wurtzite GaN [P63mc], (10-10) surface, 11.0 Å film by HSE06@PBE → electron affinity 3.7 eV; vs measured: electron affinity 4.06 eV ((10-10) face, scanning tunnelling spectroscopy in vacuum)
PbSb2O6-type CaSb2O6 [P-31m, trigonal], (11-20) face, 7.9 Å film by DFT (r2SCAN) → VBM depth below vacuum 7.5 eV
orthorhombic SnGeSe2 [Pmc2_1, orthorhombic], 2D sheet, 1 layer by rVV10 → calculated direct gap Eg,dir 1.185 eV
tetragonal Mn2As [P4/nmm], (001) surface, 6.3 Å film by DFT (r2SCAN) → electronic density of states near the Fermi level (within about 0.2 eV) 0.555 states/eV per atom, electron spin polarization in an energy window around EF 31.71 %, maximum local spin moment 3.865 μ_B
monoclinic Ge3Si3N8 [C2, monoclinic], point defect Al_{Si} (site 2 of 2), 1 in 6 by r²SCAN+D3(BJ) → net μ_spin per cell 1 μ_B, maximum local spin moment 0.076 μ_B
trigonal NiAuSn2 intermetallic [P-3m1, trigonal], (11-20) face, 4.2 Å film by DFT (PBE) → calculated band-gap energy 0.0 eV
NbMoAs2 [P21/m] by PET-MAD-S 1.6 (machine-learned potential) → lowest ω_opt(Γ) (< 0 if imaginary) 110.2 cm-1
SnCSi4 [P1] by DFT (PBEsol) → mean C–neighbor distance (4 nearest neighbors) 1.960 Å
tetragonal hafnium titanium oxide (HfTiO4) [I-4m2, tetragonal], (100) face, 5.8 Å film by DFT (PBEsol) → VBM depth below vacuum 6.7 eV
Cd2SeTe [P3m1], (11-20) surface, 4.5 Å film by DFT (PBEsol) (remark: doubtful: it includes the strain energy of another functional's geometry) → specific surface energy 0.2 J m-2
rhombohedral aluminum oxide (Al2O3) [R3m, rhombohedral], neutral point defect Al_{i}, 35-atom cell by DFT (PBE) → maximum host-atom displacement 2.122 Å
AlCu [P-6m2] by rSCAN → electronic density of states near the Fermi level (within about 0.2 eV) 0.221 states/eV per atom, mean Fermi velocity ⟨vF⟩ 8.583 10⁵ m/s
hcp Ag [P6_3/mmc, hexagonal], (0001) face, 9.6 Å film by DFT (PBE) → avg. NN distance rNN 2.922 Å, film thickness measured between the outermost atomic centers 7.154 Å, minimum interatomic distance 2.916 Å
tetragonal TaWCo6 intermetallic [P4/mmm, tetragonal], point defect Fe_{W}, 1 in 4 by DFT (r2SCAN) → lattice parameter a 3.604 Å, c 7.125 Å, average distance from the dopant site to its 12 nearest neighbors 2.500 Å, volumetric strain based on volume per atom 0.753 %
SiGeO4 [P1] by DFT (PBEsol) → average ε∞ 2.247, static refractive index n(0) averaged over directions 1.499
1T-TiSe2, 2D sheet, 2 layers by DFT-LDA → electronic density of states near the Fermi level (within about 0.2 eV) 0.281 states/eV per atom